Calculated properties

In3GaTe2Se2 (P3m1), -3% uniaxial strain along [1-100]; PBE+D3(BJ); lattice constant a: 4.037 Å; lattice constant c: 16.93 Å; density: 5.639 g/cm³; mean distance to the nearest neighbour: 2.685 Å; shortest distance from Ga to its first shell of neighbours: 2.621 Å; longest distance from Ga to its first shell of neighbours: 2.686 Å
GeBi2SeTe3, sheet; HSE06; calculated smallest direct gap: 0.732 eV
FeNiB₂ (I4₁md); MS2 (remark: doubtful: it includes the strain energy of another functional's geometry); energy relative to the I-4m2 order: 2.586 meV/atom
cubic MoC (Fm3̄m), external pressure of 3 GPa; PET-OMAD-S (machine-learned potential); longitudinal speed of sound in a polycrystal: 7.508 km/s; transverse speed of sound in a polycrystal: 3.649 km/s; elastic Debye temperature: 565.2 K [lab value: MoC (phase not stated) at ambient pressure: Debye temperature = 620 K]
Cs₂CoS₂ (Ibam); HSE06; net magnetic moment: 0.60 μB per atom
RbAgO (I4/mmm); PBE; lattice constant a: 10.20 Å; lattice constant c: 5.906 Å; density: 4.524 g/cm³; mean distance to the nearest neighbour: 2.341 Å [lab value: a = 10.025, c = 5.67 Å]
TaGe₂ (I4/mmm), uniaxial strain ∥ [100]: +2%; LDA; density of states within about 0.2 eV of the Fermi level: 0.266 states/eV per atom; mean Fermi velocity: 7.990 10⁵ m/s; energy relative to the unstrained cell: 4.044 meV/atom; uniaxial stress, positive in tension: 4.064 GPa
ordered Mo₀.₅W₀.₅O₃ (P4mm); revPBE; calculated band gap: 0.26 eV
TaTiS2Te2 (P-6m2); r²SCAN+D3(BJ); formation energy: -0.91 eV per atom
CuMg₄As₃ (P6̄m2); PBE+D3 (remark: doubtful: it includes the strain energy of another functional's geometry); formation energy: -0.26 eV per atom
hübnerite (MnWO₄), +4.5% biaxial strain in (100), no Poisson relaxation; PBE; largest spin moment on one atom: 4.534 μB [lab value: unstrained MnWO4 (wolframite, monoclinic P2/c): ordered moment = 4.5 μB (for Mn, 9 K, neutron diffraction)]
Ta₂PbSiGe₄ (P4̄2m); PBE; density of states within about 0.2 eV of the Fermi level: 0.683 states/eV per atom